First-principles data

Formula & Space group & Case & Functional & Remark & Result & expt. \\
\hline
HfZr3 & P6_3/mmc & Na dopant on a Zr site (Na(Zr)), x_Na = 16.7% & LDA & - & density of states N(E) averaged over approximately E_F ± 0.4 eV 1.104 states/eV per atom & - \\
SnO & - & In dopant on a Sn site (In(Sn)) in a sheet, x_In = 25% & revPBE+D3(BJ) & doubtful: the average over energy may be far from the value at the Fermi level itself, and can even change the other way & density of states N(E) averaged over approximately E_F ± 0.4 eV 0.353 states/eV per atom & - \\
Ti2SeS(100) surface & Imm2 & 8.4 Å slab & PBE & - & density of states N(E) averaged over approximately E_F ± 0.2 eV 0.822 states/eV per atom & - \\
Co3Cu2 & Immm & - & MACE-MPA-0 (machine-learned potential) & - & cell volume per atom 11.4 A^3/atom & - \\
β-Si3N4 & P6_3/m & Sb dopant on a Si site (Sb(Si)), sublattice concentration 1/12 & r2SCAN & - & net spin magnetic moment per cell 1 μ_B; largest atomic spin magnetic moment 0.223 μ_B & - \\
MoReS2Te2 & Imm2 & - & PBEsol & - & E_f -0.54 eV per atom & - \\
AgBiBa6N2 & P-6m2 & - & PET-OMAD-S (machine-learned potential) & - & E_f -0.56 eV per atom & - \\
K2BiNbO6 & Fm-3m & Zr substituting for Bi, 1 in 4 & r2SCAN & - & unit cell dimension a 8.164 Å; average distance from the dopant site to its 6 nearest neighbors 2.106 Å; relative change in volume per atom 0.200 % & - \\
SnGeSe4 & I-4 & - & GW (G₀W₀@PBE) & - & calculated energy gap 2.09 eV & - \\
In3GaAl2P6 & P-4m2 & neutral Al interstitial (Al(i)), 24-atom cell, chemical potentials of the pure elements & r2SCAN+D3(BJ) & doubtful: it includes the strain energy of another functional's geometry & E_f 3.40 eV & - \\
Li2NbBiO6 & R-3 & - & PBEsol & - & elastic Debye temperature θ_D 523.3 K & - \\
Ta5NbSb2 & P-4m2 & - & LAK & - & density of states N(E) averaged over approximately E_F ± 0.4 eV 0.419 states/eV per atom; enthalpy of mixing ΔH_mix from the Pm-3n end members Nb3Sb and Ta3Sb 1.519 meV per atom & - \\
CuInTe2 & P-4m2 & ultrathin sheet, 2 monolayers & PBE+D3(BJ) & - & average nearest-neighbor distance 2.792 Å; vertical distance between the top and bottom atoms 9.622 Å; average layer-to-layer distance 5.966 Å & - \\
CrMo3C2N2 & P-6m2 & (11-20) surface, 4.2 Å film & LDA & doubtful: it includes the strain energy of another functional's geometry & E_surf 3.37 J m-2 & - \\
AlTaO4 & C2/c & - & PBEsol & - & E_f -2.92 eV per atom & - \\
InGa2AlP4 & Cm & - & PET-MAD-S 1.6 (machine-learned potential) & - & cell volume per atom 21.6 A^3/atom & - \\
Zr3Te2S & R32 & - & LDA & doubtful: differences from other cells or methods may come from unequal k-meshes, smearings or other settings & bulk modulus 121 GPa & - \\
Al2NP & R3m & (11-20) surface, 5.2 Å film & PBE+D3(BJ) & - & electron affinity χ 4.33 eV & - \\
alpha-Al(001) surface & - & 4.0 Å slab & LDA & - & E_surf 1.16 J m-2 & Al (Fm-3m): mean surface energy = 1.12 J/m² \\
alpha-hexacelsian (BaAl2Si2O8) & - & Ge dopant on a Si site (Ge(Si)), sublattice concentration 1/6 & PBEsol & - & substitution energy E_sub 3.68 eV & - \\
SnSi2CGe2(100) surface & Imm2 & 7.7 Å slab & PBE & doubtful & density of states N(E) averaged over approximately E_F ± 0.2 eV 0.224 states/eV per atom & - \\
CuAl2-type Ta2Ni & I4/mcm & Co substituting for Ni, 12.5% Co & PBEsol & - & density of states N(E) averaged over approximately E_F ± 0.4 eV 0.912 states/eV per atom & - \\
wurtzite AlN(10-10) surface & P6_3mc & 8.1 Å slab & LDA & - & electron affinity χ 3.23 eV & AlN (P63mc): electron affinity = 1.9 eV \\
rock-salt SrS & - & - & r2SCAN+D3(BJ) & - & calculated largest gap near E_F 2.922 eV; calculated electronic gap between occupied and empty levels 2.922 eV & band gap = 4.1 eV \\
L11 NiCu(10-10) surface & R-3m & 5.1 Å slab & PBE & - & electron work function 4.70 eV & - \\
Bi2Sb2SeTe5 & Pm & ultrathin sheet, layer number N = 1 & vdW-DF-cx & doubtful & ionization potential 5.41 eV & - \\
MnSb & - & (11-20) film, about 8 Å thick, with Pt for the outermost Mn & PBE & - & electron work function 4.85 eV & - \\
TiCrCl6 & - & ultrathin sheet & HSE06 & - & net magnetization 0.50 μB per atom & - \\
InGa2Al2P5 & Imm2 & Si substituting for Al (site 2 of 2), 25% Si & LDA & - & unit cell dimension a 3.903 Å; b lattice parameter 3.869 Å; c 27.18 Å; average distance from the dopant site to its 4 nearest neighbors 2.281 Å; relative change in volume per atom -1.400 % & - \\
Bi2Se2IBr & Pmn2_1 & - & HSE06 & - & calculated energy gap 2.21 eV & - \\
α-NaCoO2(11-20) surface & - & 8.8 Å slab & PBE & - & average nearest-neighbor distance 2.000 Å; extent of the slab's atomic coordinates along the surface normal 7.993 Å; shortest interatomic distance 1.844 Å & - \\
rock-salt ScN & - & neutral N monovacancy (V(N)), supercell size: 32 atoms & LDA & - & density of states N(E) averaged over approximately E_F ± 0.4 eV 0.153 states/eV per atom & - \\